| compound | space group | system | method | remark | volume per atom [Å^3/atom] | observed |
|---|---|---|---|---|---|---|
| hexagonal AgAuAl2O4 | P-6m2, hexagonal | uniaxially strained by +3% along [0001] | GGA-PBEsol | - | 11.2 | - |
| tetragonal ordered CsBa0.25Sr0.75Bi | I-42m, tetragonal | (001)-plane biaxial strain: -1.6% | PET-OMat-S (machine-learned potential) | - | 51.9 | - |
| cubic MgRh2In | Fm-3m, cubic | - | TM | - | 15.5 | - |
| trigonal In2GaPSb2 | P3m1, trigonal | - | GGA-PBEsol | - | 29.4 | - |
| rhombohedral Y2Ge | R-3m, rhombohedral | - | PET-OMat-S (machine-learned potential) | doubtful: it relaxed to a cell whose proportions differ from the given one's by over 8% | 29.7 | - |
| monoclinic LuScAu2O6 | P2/m, monoclinic | - | r²SCAN | - | 13.4 | - |
| wurtzite zinc sulphide | - | uniaxially strained by -2.4% along [11-20] | PET-OMAD-S (machine-learned potential) | - | 19.0 | unstrained ZnS (P63mc): volume = 19.81 Å³/atom (diffraction) |
| Ga5As2Sb3 | Imm2 | - | r²SCAN | - | 26.3 | - |
| monoclinic CaNi4S4O4 | C2/m, monoclinic | - | HSE03 | - | 13.7 | - |
| CaMg3La2 | P4/mmm | - | GGA-PBEsol | - | 30.0 | - |
| Y3Zn | P4/mmm | - | rMS-RPBEl | - | 28.6 | - |
| tetragonal WCo3Al2 | P4/mmm, tetragonal | (001)-plane biaxial strain: -1.5% | HSE | - | 11.3 | - |